Simulation summary

At the r²SCAN level, the As_Ge defect in BaMnGa2Ge (space group P2/m) (1 in 6) shows a lattice constant a of 4.645 Å, a lattice constant b of 4.735 Å, a lattice constant c of 4.735 Å, a mean distance from the doped site to its 2 nearest neighbours of 2.341 Å and a change in volume per atom of 0.081 %.
At the B1WC level, the Te_S defect (next to 3 Cd and 1 Zn) in Cd3Zn2S2Se3 (space group R3m) (12.5% Te) shows a calculated widest gap near the Fermi level of 1.537 eV and a calculated gap between filled and empty levels of 1.537 eV.
According to r²SCAN, the (11-20) surface of CsYCdBr6 (space group P312) (7.2 Å film) has a surface energy of 0.13 J/m².
At the HSE03 level, Rh2NiInB (space group P4/mmm) shows a bulk modulus of 206 GPa.
At the BEEF-vdW level, the N_O defect (site 5 of 5) in Ba2NiTe4O10Cl2 (space group P-1) (1 in 20) (remark: doubtful: it includes the strain energy of another functional's geometry) shows a substitution energy of 4.37 eV.
According to N12, the S_i^× defect in MgZn5S5Se (space group Cm) (36-atom cell, from the pure elements) (remark: doubtful: it includes the strain energy of another functional's geometry) has a formation energy of 1.83 eV.
According to HSE06+D3(BJ), NbW3S8 (space group Pm) has a calculated band gap of 0.00 eV.
At the HSE level, the Pb_Al defect in CNAS (Ca3Al3Si2NbO14) (1 in 6) shows a calculated widest gap near the Fermi level of 2.212 eV, a calculated gap between filled and empty levels of 1.173 eV, a net spin moment of the cell of 1 μB and a largest spin moment on one atom of 0.198 μB.
At the HSE level, the La3NPBi(110) surface (space group P2_1/m) (7.7 Å film) shows an ionization potential of 3.71 eV.
At the MS1 level, Ni2AlSi3 (space group C2221) (remark: doubtful: it includes the strain energy of another functional's geometry) shows a formation energy of -0.36 eV per atom.
At the r²SCAN level, a neutral Ge-on-Ni antisite (next to 6 Ga, 1 Ge and 6 Ni) in Ni4Ga3Ge (space group R3) (32-atom cell) shows a mean outward shift of the defect site's first shell of neighbours of 0.053 Å and a largest shift of a host atom of 0.187 Å.
According to GGA-PBEsol, a thin film exposing the (100) face of Rb2NaMnF6 (about 12 Å thick, with Cl for the outermost F) has an ionization potential of 5.35 eV.
According to GGA-PBEsol, the V_Ti^× defect in Hf2NbTi2C5 (space group R-3m) (40-atom cell) has a density of states within about 0.4 eV of the Fermi level of 0.262 states/eV per atom.
According to HSE, the Ti3Zn2N(001) surface (space group P4_132) (10.1 Å film) has a density of states within about 0.2 eV of the Fermi level of 0.601 states/eV per atom.
According to BLYP, Ba2ScP2 (space group C2/c) has a density of states within about 0.4 eV of the Fermi level of 0.630 states/eV per atom.
At the r²SCAN level, ZnAlNO (space group Pca2_1) shows a lattice constant a of 5.480 Å, a lattice constant b of 6.316 Å, a lattice constant c of 5.100 Å, a density of 4.605 g/cm³, a mean distance to the nearest neighbour of 1.868 Å and a mean distance from Al to its 4 nearest neighbours of 1.858 Å.
At the GGA-PBEsol level, the V_Ba^× defect in BaZnCl4 (space group Pbcn) (24-atom cell) shows a net spin moment of the cell of 1.973 μB and a largest spin moment on one atom of 0.219 μB.
According to SevenNet-l3i5 (machine-learned potential), a neutral W-on-Ti antisite in TiWAlC (space group P-6m2) (32-atom cell, from the pure elements) has a formation energy of 1.62 eV.
At the MS-PBEl level, the Au4Ag3(110) surface (space group Immm) (11.7 Å film) shows a work function of 4.78 eV.
According to LDA, the In_Si defect in Hf2TiSiO8 (space group I-4m2) (1 in 4) (remark: doubtful: it includes the strain energy of another functional's geometry) has a substitution energy of 7.87 eV.
According to EAM (force field), the TiPtAuCu(100) surface (space group I-4m2) (11.7 Å film) has a surface energy of 1.59 J/m².
According to HSE06+D3, a sheet of Ga2Te5 (space group C2/m) (2 layers) has a calculated smallest direct gap of 1.396 eV. As measured, Ga2Te5 (I4/m) has a smallest direct gap of 1.36 eV (film, optical absorption corrected for scattering).
According to OFR2, the Cl_S defect (site 2 of 3) in Ta2PdS6 (space group C2/m) (1 in 18) has a density of states within about 0.4 eV of the Fermi level of 0.167 states/eV per atom.
According to TM, PtAg3 (space group Pm-3m) has a density of states within about 0.4 eV of the Fermi level of 0.340 states/eV per atom.
At the MN15 level, Sr2Sn2SeS3 (space group Cm) (remark: doubtful: it includes the strain energy of another functional's geometry) shows an energy of mixing from SrSnS2 and SrSnSe2 in the Cm structure of -9.676 meV/atom.
According to r²SCAN, the Zn_Ni defect in Mg2Ni3As (space group R-3m) (1 in 12) has a density of states within about 0.4 eV of the Fermi level of 0.470 states/eV per atom.
According to HSE, the In4GaP4Sb(010) surface (space group Imm2) (6.3 Å film) (remark: doubtful: it includes the strain energy of another functional's geometry) has a surface energy of 0.64 J/m².
At the r²SCAN level, Te substituting for Cl in Cs2NaVCl6 (space group Fm-3m) (16.7% Te) shows a density of states within about 0.4 eV of the Fermi level of 0.111 states/eV per atom, a spin polarisation near the Fermi level of 97.70 %, a net spin moment of the cell of 1 μB and a largest spin moment on one atom of 1.747 μB.
According to PBEsol+D3(BJ), the PbBrI(110) surface (space group Pnma) (10.0 Å film) has an ionization potential of 5.73 eV.
At the r²SCAN level, WCu4 (space group Pm) shows a density of states within about 0.4 eV of the Fermi level of 0.568 states/eV per atom.
At the GGA-PBEsol level, S substituting for N (next to 4 Hf, 1 Nb and 1 W) in HfNb2WN2 (space group P4mm) (1 in 8) shows a density of states within about 0.4 eV of the Fermi level of 0.662 states/eV per atom.
At the r²SCAN level, the ordered Hg0.75Zn0.25Se(100) surface (space group I-42m) (15.0 Å film) shows a mean distance to the nearest neighbour of 2.495 Å, a distance between the film's outermost nuclei of 15.48 Å and a shortest distance between two atoms of 2.370 Å.